Calculated properties

| compound | symmetry | case | theory | remark | result | lab value |
|---|---|---|---|---|---|---|
| InGaSe2 | P-3m1 | -1.2% (0001) biaxial strain | HSEsol | - | theoretical smallest direct gap 1.379 eV | - |
| Y2SiWO8 | I-4 | +1.5% uniaxial strain along [001], other dimensions held | PBEsol | doubtful | hole mass (harmonic mean over directions) 3.528 m_e | - |
| YTi4Cu3O12 | Im-3 | - | HSE06 | - | theoretical band gap 0.00 eV | - |
| PtTe | - | sheet | PBEsol | - | work function 4.63 eV | - |
| 15R-silicon carbide | - | - | PBEsol | - | static dielectric constant 10.6 | static permittivity 9.7 (15R, in the basal plane) |
| Ni11Ge2Te4 | P4mm | +1% (001) biaxial strain | rVV10 | - | theoretical band gap 0.00 eV | - |
| Pd3Au2CoSn2 | Pmm2 | - | rVV10 | not the ground state | density of states within about 0.2 eV of the Fermi level 0.638 states/eV per atom; spin polarisation near the Fermi level -32.25 %; largest spin moment on one atom 1.328 μB | - |
| NaZn2Ta3O10 | P4/mmm | - | B3LYP | - | theoretical band gap 1.81 eV | - |
| WSTe | P-6m2 | +3.6% axial strain along [11-20] at fixed cross-section | PBE+D3(BJ) | - | theoretical band gap 0.00 eV | - |
| CsBiZr2O6 | P4/mmm | - | LDA | - | theoretical smallest direct gap 2.453 eV | - |
| MnCuAl4 | I422 | - | PBE | - | density of states within about 0.2 eV of the Fermi level 0.370 states/eV per atom; spin polarisation near the Fermi level 45.63 %; largest spin moment on one atom 1.220 μB | - |
| WNbVSi6 | P2 | - | PBE | - | density 6.665 g/cm³; mean distance to the nearest neighbour 2.518 Å; lattice constant a 4.671 Å; lattice constant b 6.487 Å; lattice constant c 4.689 Å; β of the conventional cell 119.5 ° | - |
| CdMg2Sb2 | P-3m1 | - | MACE-MPA-0 (machine-learned potential) | - | volume 27.9 Å³/atom | - |
| LiZn | Cmmm | - | PBE | doubtful: it includes the strain energy of another functional's geometry | energy relative to the Fd-3m order 61.78 meV/atom | - |
| alpha-cristobalite silica | P4_12_12 | under uniaxial strain of -1% in the [001] direction | PBEsol | - | volume 14.7 Å³/atom | unstrained SiO2 (P41212): volume 14.35 Å³/atom (diffraction) |
| HfTiC2 | Pmmn | +0.75% (010) biaxial strain | SevenNet-l3i5 (machine-learned potential) | - | energy relative to the unstrained cell 2.268 meV/atom; mean in-plane stress, positive in tension 4.169 GPa | - |
| cubic double perovskite BYNO | - | -1% (111) biaxial strain | LAK | - | theoretical smallest direct gap 3.490 eV | unstrained Ba2YNbO6 (Fm-3m): band gap 3.8 eV (powder, diffuse reflectance) |
| MgCd3Zn2O6 | Cm | - | PBE+D3(BJ) | - | hole mass (harmonic mean over directions) 0.301 m_e | - |
| Pb2SnTiO6 | Imm2 | - | LDA+U | doubtful | mean electron effective mass 0.34 m_e | - |
| Na8Ni5O10 | Cm | - | PBE+U | - | net magnetic moment 0.09 μB/atom | - |
| beta-copper(I) chloride | - | - | r2SCAN | - | hole mass (harmonic mean over directions) 1.177 m_e | CuCl (F-43m): hole mass 1.8 m_e (from exciton reduced and total masses, exciton spectroscopy) |
| LiZnB2 | P-6m2 | - | SevenNet-l3i5 (machine-learned potential) | - | volume 10.3 Å³/atom | - |
| CoNiCu | P3m1 | - | PBE | - | lattice constant a 2.504 Å; lattice constant c 6.207 Å; density 8.930 g/cm³; mean distance to the nearest neighbour 2.473 Å; shortest distance from Cu to its first shell of neighbours 2.504 Å; longest distance from Cu to its first shell of neighbours 2.562 Å | - |
| Sr2TiRuO6 | P4/mbm | -2% (001) biaxial strain | WC | - | net magnetic moment 0.11 μB/atom | - |